[PET-OMat-S (machine-learned potential)] MgZnSe2 in I-42d: volume = 25.3 Å³/atom
[AM05] chalcopyrite AgInSe2 in I-42d, +1.5% biaxial strain in the (110) plane: volume = 28.0 Å³/atom; vs lab value: unstrained AgInSe2 (I-42d): volume 27.00 Å³/atom (diffraction)
[PET-OMat-S (machine-learned potential)] V2TaSn in Cmcm, -0.75% biaxial strain in the (001) plane: volume = 16.4 Å³/atom
[DFT-PBEsol] Ti2MoZr6N3 in C2/m, -2% axial strain in the [010] direction: volume = 16.2 Å³/atom
[DFT-r2SCAN] BaPtSn3 in I4mm: volume = 27.1 Å³/atom
[DFT-HSE06] AgCd2GaS4 in Pmn21: volume = 23.7 Å³/atom; vs lab value: volume 23.30 Å³/atom (293 K, diffraction)
[MACE-MPA-0 (machine-learned potential)] Zr4PtCu in Cmmm: volume = 19.8 Å³/atom
[DFT-PBEsol] Cd7Sn in Fm-3m: volume = 21.8 Å³/atom